Crystal, Symmetry, System, lab value, Functional, Remark, Result
Ba2Cl2PTl, "P-6m2, hexagonal", -, -, PET-OMAD-S (machine-learned potential), -, enthalpy of formation -1.35 eV/atom
V3Ag2SbS6, P31m, "P substituting for S (3-fold site), 1 in 18", -, LDA, doubtful: it includes the strain energy of another functional's geometry, energy of substitution 1.54 eV
I2RbTl, "R-3m, rhombohedral", -, -, HLE16, -, calculated electronic band gap 4.65 eV
NbRu6V2Zn3, "Immm, orthorhombic", -, -, r²SCAN, -, enthalpy of formation -0.30 eV/atom
N3Sc2Zr2, "C2/m, monoclinic", "(0 0 1) surface plane, thickness t = 16.3 Å", -, SOGGA, doubtful: it includes the strain energy of another functional's geometry, γ_surf 2.21 J/m^2
Y2IrGe, P21/m, -, -, r²SCAN, -, minimum interatomic distance 2.653 Å
Ga3Ge2Sc3Zn, "P-62m, hexagonal", "(10-10) surface plane, thickness t = 11.8 Å", -, r2SCAN+D3(BJ), -, work function 3.38 eV
D03 Fe3Si, -, -, ordered moment = 2.4 μB (for Fe), LDA, -, density of states within about 0.4 eV of the Fermi energy 1.023 states/eV per atom; near-E_F spin polarization 28.53 %; maximum local spin moment 2.350 μB
Mg4N12P6S, "I-43m, cubic", "Cd_Mg, on 1 of 8 sublattice sites", -, AK13, -, calculated maximum bandgap in the neighbourhood of the Fermi energy 5.525 eV; calculated HOMO-LUMO gap 5.525 eV
Au2CuNiSn2, "Immm, orthorhombic", -, -, r²SCAN, -, lattice parameter along the a axis 3.961 Å; unit-cell parameter b 4.191 Å; cell length c 12.75 Å; density ρ 11.83 g/cm^3; average nearest-neighbor distance 2.678 Å; minimum interatomic distance 2.625 Å
L12 MnNi3, Pm-3m, "W substituting for Ni, 1 in 24", -, GGA-PBEsol, doubtful, net magnetic moment of the simulation cell (spin only) 34.47 μB
Al7Cu3Ni4, "Amm2, orthorhombic", "Ge_Al (site 2 of 7), with 14.3% germanium", -, GGA-PBEsol, -, density of states within about 0.4 eV of the Fermi energy 0.302 states/eV per atom
Ge2LaLi, "Pnma, orthorhombic", "V_Ge (q = 0) (4-fold site), 32 atoms per supercell, pure elements as reference", -, GGA-PBEsol, -, formation energy E_f 1.83 eV
Ga3LaRh, "I4mm, tetragonal", "(1 0 0) surface plane, thickness t = 6.4 Å", -, r²SCAN, -, density of states within about 0.2 eV of the Fermi energy 0.667 states/eV per atom
Mn5Si3, "P6_3/mcm, hexagonal", "Cu_Mn (15-fold site), on 1 of 20 sublattice sites", -, HSEsol, -, density of states within about 0.4 eV of the Fermi energy 0.319 states/eV per atom; near-E_F spin polarization -30.66 %; maximum local spin moment 3.672 μB
CdCl6CsSc, "P312, trigonal", "V_Cl (q = 0), cell size N_atoms = 27", -, r2SCAN+D3(BJ), -, net magnetic moment of the simulation cell (spin only) 1 μB